Formula  Space group  Case  Functional  Remark  Result  measured
Hf₂SSeTe₂  Cm, #8  (100) biaxial strain, ε = -1%  DFT-LDA  -  density of states within about 0.4 eV of the Fermi level 0.225 states/eV per atom  -
ZnMg₃O₄  P4/mmm, #123  -  r2SCAN+rVV10  -  volume 9.3 Å³/atom  -
InKH₂O₂  Pm, #6  -  GGA-PBEsol  -  volume 12.5 Å³/atom  -
ZnS  P6₃mc, #186  (0001) biaxial strain, ε = -1%  PET-OMat-S (machine-learned potential)  -  energy relative to the unstrained cell 1.893 meV/atom; mean in-plane stress, positive in tension -1.522 GPa  -
CoNiGeSi  Pmc21  +0.75% uniaxial strain along [010]  GGA-PBEsol  -  longest distance from Ni to its first shell of neighbours 2.762 Å; mean transverse strain -0.277 %  -
CuSbS₂  R3m, #160  under an applied pressure of 2 GPa  SevenNet-0 (machine-learned potential)  -  volume 22.1 Å³/atom  CuSbS2 (Pnma) at ambient pressure: volume 20.70 Å³/atom (diffraction)
AlIn₂SbAs₂  I4̄m2, #119  -  DFT-LDA  -  lowest optical phonon at the zone centre (negative if imaginary) 40.32 cm⁻¹  -
Te₄Se₅  P1, #1  (100) biaxial strain, ε = +1.5%  GGA-PBEsol  -  longest distance from Te to its first shell of neighbours 3.286 Å; strain normal to the (100) plane -1.407 %  -
In₂YKP₂  Pmm2, #25  under an applied pressure of 3 GPa  GGA-PBE  -  lattice constant a 3.845 Å; lattice constant b 4.012 Å; lattice constant c 9.829 Å; density 4.595 g/cm³; mean distance to the nearest neighbour 2.729 Å; mean distance from the P site to its first shell of neighbours 2.947 Å  -
Co₃W₃Ge₂Si  P6̄, #174  -  GGA-PBEsol  -  energy of formation -0.14 eV/atom  -
VSSe  -  2D sheet, +0.5% equibiaxial in-plane strain  PBE+U  doubtful  ionization energy 6.40 eV  -
hcp In  -  -  GGA-PBE  -  volume 27.8 Å³/atom  In (I4/mmm): volume 26.14 Å³/atom (diffraction)
Li2CoTiO4  P1  Cm order  rigid-ion Morse (force field)  -  volume 9.1 Å³/atom  -
Zr2N2ClBr  -  sheet  GGA-PBEsol  doubtful  electron affinity 4.55 eV  -
SnO2  C2221  -  HSE06@PBE  -  calculated smallest direct gap 3.723 eV  SnO2 (P42/mnm): band gap 3.5 eV (approximate)
Ru₂LaKO₆  Amm2, #38  (001) biaxial strain, ε = +1.2%  GGA-PBEsol  -  longest distance from Ru to its first shell of neighbours 2.065 Å; strain normal to the (001) plane -1.235 %  -
CsCNS  Pnma, #62  +3.6% shear deformation between [010] and [001]  PET-OMAD-S+D3(BJ) (machine-learned potential)  -  energy relative to the unstrained cell 0.114 meV/atom; shear stress 0.048 GPa  -
SnCdO₃  C2/m, #12  (001) biaxial strain, ε = -2%  DFT-LDA  -  calculated smallest direct gap 0.596 eV  unstrained SnCdO3 (Pnma): optical gap 3.0 eV (at an unstated temperature)
Pb₂GaHg₂Pt  R3̄m, #166  -  r²SCAN  -  calculated band gap 0.00 eV  -
Fe₂Sr₃O₅  Immm, #71  (001) biaxial strain, ε = +1%  r²SCAN  doubtful  net moment 0.68 μB/atom  -
CdRbF₃  Pm3̄m, #221  (110) biaxial strain, ε = -2.25%  WC  doubtful  hole mass (harmonic mean over directions) 0.910 m_e  -
SnSiGe₂  P3m1, #156  P3m1-type order, 33% pairs of dissimilar atoms  GGA-PBE  -  energy of formation 0.09 eV/atom  -
Al₈P₅As₃  Pm, #6  -  SevenNet-0+D3(BJ) (machine-learned potential)  -  bulk modulus 89 GPa  -
SnZrSe₄  C2/m, #12  -1% uniaxial deformation along [001]  DFT-LDA  -  volume 24.1 Å³/atom  -
Ni₂RuPtSi₄  Pm, #6  -  PET-OMat-S (machine-learned potential)  -  energy of formation -0.57 eV/atom  -
AuBr  P42/ncm  -3% uniaxial strain along [100]  vdW-DF-cx  without LO-TO splitting  top optical phonon 240 cm-1  -
GeSiN₂O  Cc, #9  -  r²SCAN  -  volume 12.8 Å³/atom  -
Bi₂OsFeI₂  P2/m, #10  (100) plane strained biaxially by +3%, remaining dimensions unchanged  SevenNet-0 (machine-learned potential)  -  energy relative to the unstrained cell 9.716 meV/atom; mean in-plane stress, positive in tension 1.747 GPa  -
CrAgS₂  R3m, #160  (0001) biaxial strain, ε = +1%  GGA-PBEsol  -  lattice constant a 3.510 Å; lattice constant c 19.84 Å; density 5.270 g/cm³; mean distance to the nearest neighbour 2.381 Å; shortest distance from Cr to its first shell of neighbours 2.363 Å; longest distance from Cr to its first shell of neighbours 2.416 Å  unstrained CrAgS2 (rhombohedral, R3m): a = 3.498, c = 20.537 Å (300 K, hexagonal setting, neutron powder diffraction)
In3ClBr2  P-6m2  -  PET-OMat-S (machine-learned potential)  -  energy of formation -0.82 eV/atom  -
h-BN  P63/mmc  +2.4% biaxial strain in the (0001) plane, other dimensions held  DFT-LDA  -  energy relative to the unstrained cell 34.21 meV/atom; mean in-plane stress, positive in tension 25.42 GPa  -
Ti₃ZrSi₄  P2₁/m, #11  +0.75% uniaxial deformation along [010]  r²SCAN  -  lattice constant a 6.627 Å; lattice constant b 3.704 Å; lattice constant c 10.16 Å; density 4.623 g/cm³; mean distance to the nearest neighbour 2.509 Å; shortest distance from Zr to its first shell of neighbours 2.644 Å  -